Task: estimate the DFT (PBEsol) result for Ir substituting for Mg in Mg2PN3 [Cmc21] (1 in 12) (remark: doubtful).
Answer: calculated max. energy gap near E_F 1.256 eV
Experiment gives undoped Mg2PN3 (Cmc21) a band gap of 5.0 eV (powder, diffuse reflectance).

Task: estimate the HSE06 hybrid DFT result for a neutral arsenic interstitial (As(i)) in tetragonal ZnAs2 [I4_122, No. 98] (calculated in a cell of 24 atoms).
Answer: calculated max. energy gap near E_F 0.614 eV and calculated electronic gap between occupied and empty levels 0.000 eV
In experiments on undoped ZnAs2 (P21/c), the band gap is 0.9 eV (298 K).

Q: What does HSE06 hybrid DFT give for KTlCl2 [R3m]?
A: The calculated max. energy gap near E_F is 4.825 eV and the calculated electronic gap between occupied and empty levels is 4.825 eV.

Q: What does vdW-DF3-opt2 give for Se substituting for S (site 6 of 8) in HfSn2PtS8 [P3m1] (1 in 24)?
A: The calculated max. energy gap near E_F is 0.601 eV and the calculated electronic gap between occupied and empty levels is 0.601 eV.

Q: What does HSE06 hybrid DFT give for zircon-type ZrSiO4?
A: The calculated max. energy gap near E_F is 6.493 eV and the calculated electronic gap between occupied and empty levels is 6.493 eV.
Experiment gives it a band gap of 6.5 eV (body-centred tetragonal, approximate).

Task: estimate the optB88-vdW result for clinopyroxene MgGeO3.
Answer: calculated max. energy gap near E_F 2.706 eV and calculated electronic gap between occupied and empty levels 2.706 eV
In experiments on MgGeO3 (Pbca), the optical gap is 5.68 eV (polycrystal, 295 K, diffuse reflectance).

Task: estimate the r²SCAN50 result for Ba5CrN5 [C2/m] (remark: doubtful).
Answer: calculated max. energy gap near E_F 2.033 eV

Q: What does LDA+U give for Co substituting for V in beta-Zn2V2O7 [C2/m] (16.7% Co)?
A: The calculated max. energy gap near E_F is 0.603 eV and the calculated electronic gap between occupied and empty levels is 0.269 eV.